| Formula | Symmetry | System | lab value | Method | Remark | Result |
|---|---|---|---|---|---|---|
| Ta4AlC3 MAX phase | - | - | shear modulus = 132 GPa (β, 413 MAX phase), Young's modulus = 324 GPa (β, 413 MAX phase), Poisson's ratio = 0.23 (β) | r²SCAN+rVV10 | - | shear modulus of a randomly oriented polycrystal 161 GPa; effective isotropic Young modulus Y 399 GPa; polycrystalline Poisson's ratio ν 0.236; C11 468 GPa; C12 162 GPa; C13 155 GPa |
| brannerite-type MgV2O6 | C2/m | - | volume = 11.28 Å³/atom (diffraction) | BLYP | it relaxed far from the starting structure | volume per atom 24.0 Å³ per atom |
| Heusler Pd2ZrIn | - | - | a = 6.553 Å (polycrystal, powder X-ray diffraction) | BEEF-vdW | - | lattice constant a 6.664 Å |
| Ba3InS4Cl | I4/mcm | - | volume = 27.93 Å³/atom (296 K, diffraction) | PBE0 | - | volume per atom 28.3 Å³ per atom |
| hexagonal GaS | - | - | bulk modulus = 37 GPa | LDA, Reuss's bound, as under hydrostatic pressure | - | K0 29 GPa |
| δ-NbN | - | - | C44 = 117 GPa (295 K, neutron scattering) | HSE06+D3 | - | C33 862 GPa; C44 96.3 GPa; C66 96.3 GPa |
| Pd2ZrSn | Fm-3m | - | a = 6.561 Å (cubic MnCu2Al-type full Heusler, 300 K, powder XRD) | HSE06 | - | lattice constant a 6.581 Å |
| rock-salt NaBr | - | on the r2SCAN+rVV10 structure | band gap = 7.7 eV (single crystal) | r²SCAN with spin-orbit coupling | - | computed band-gap energy 4.90 eV |
| KClO4 | Pnma | - | band gap = 6.0 eV (approximate value) | HSE06 | - | computed band-gap energy 7.90 eV |
| skutterudite IrAs3 | - | - | - | r²SCAN+D4 | - | shear modulus of a randomly oriented polycrystal 98.7 GPa; effective isotropic Young modulus Y 242 GPa; polycrystalline Poisson's ratio ν 0.227; C11 292 GPa; C12 75.8 GPa; C13 75.8 GPa |
| cuprostibite (Cu2Sb) | - | - | a = 3.99, c = 6.09 Å (Cu2Sb type) | AM05 | - | lattice constant a 3.949 Å; lattice parameter c 6.062 Å |
| aragonite-type PbCO3 | - | - | volume = 13.50 Å³/atom (diffraction) | PBE | - | volume per atom 14.1 Å³ per atom |
| half-Heusler HfPtSn | - | - | volume = 20.94 Å³/atom (diffraction) | PBEsol | - | volume per atom 20.9 Å³ per atom |
| altaite (PbTe) | - | - | bulk modulus = 41.1 GPa (single crystal, 303.2 K, from single-crystal elastic constants) | PET-OMAD, Reuss's bound at 300 K, on a structure that the potential relaxed and DFT didn't | - | K0 38 GPa |
| Nb4AlC3 MAX phase | - | - | - | revPBE+D3 | - | volume per atom 12.5 Å³ per atom |
| antifluorite Li2Te | Fm-3m | - | formation enthalpy = -85 kcal/mol (298 K) | r²SCANh | - | formation enthalpy -1.23 eV atom⁻¹ |